At the HSE06@PBE level, the (010) surface of GeSi2N4 [P21/m] (5.9 Å film) shows an E_vac − E_CBM of 4.09 eV.
According to rev-vdW-DF2, an orthorhombic ZrHfO4(100) slab [Pmmn] (d_slab = 7.2 Å) has an E_vac − E_CBM of 2.68 eV.
According to r²SCAN, the (001) surface of rock-salt CaS [Fm-3m] (8.5 Å film) has an E_vac − E_CBM of 2.10 eV.
According to GGA-PBE, a rhombohedral AlInSb2(11-20) slab [R3m] (d_slab = 4.5 Å) has an E_vac − E_CBM of 3.77 eV.
According to PBE+D3(BJ), a rhombohedral Al2PAs(11-20) slab [R3m] (d_slab = 3.9 Å) has an E_vac − E_CBM of 3.49 eV.
At the GGA-PBE level, a wurtzite CdTe(10-10) slab (d_slab = 4.0 Å) shows an E_vac − E_CBM of 3.66 eV. When CdTe (F-43m) is measured, the electron affinity is 4.28 eV.
According to LDA+U, a rock-salt NiO(001) slab (d_slab = 4.1 Å) (remark: not the ground state) has an E_vac − E_CBM of 3.36 eV. As measured, NiO (Fm-3m) has an electron affinity of 1.8 eV.
At the TPSS level, a (001) film of ScN (about 9 Å thick, with Y for the outermost Sc) shows an E_vac − E_CBM of 2.02 eV.
According to r²SCAN, a 4H-ZnS(11-20) slab [P63mc] (d_slab = 3.8 Å) has an E_vac − E_CBM of 2.90 eV. As measured, ZnS (cubic, F-43m) has an electron affinity of 3.9 eV (298 K).
According to LDA, a 2D sheet of trigonal MoSTe [P-3m1] (3-layer-thick film) (remark: doubtful) has an E_vac − E_CBM of 3.81 eV.
According to GGA-PBEsol, a (001)-oriented film of SnGeO4 (t_film ≈ 8 Å, surface ∥ parent {101}_tet) has an E_vac − E_CBM of 6.32 eV.
At the HSE06@PBE level, a thortveitite-type In2Si2O7(110) slab (d_slab = 10.5 Å) shows an E_vac − E_CBM of 4.80 eV.
At the LDA+U level, a tetragonal TiZrSr2O6(100) slab [I4/m] (d_slab = 5.6 Å) shows an E_vac − E_CBM of 1.33 eV.
According to GGA-PBEsol, a rock-salt CaSe(110) slab [Fm-3m] (d_slab = 6.2 Å) has an E_vac − E_CBM of 2.83 eV. When CaSe (Fm-3m) is measured, the electron affinity is 2.32 eV (temperature dependence of conductivity and thermionic emission).
At the LDA level, a rhombohedral In3Ga2As5(11-20) slab [R3m] (d_slab = 6.3 Å) shows an E_vac − E_CBM of 4.67 eV.
At the GGA-PBE level, the (100) surface of Cd2Zn3Se4Te [Imm2] (8.5 Å film) shows an E_vac − E_CBM of 4.09 eV.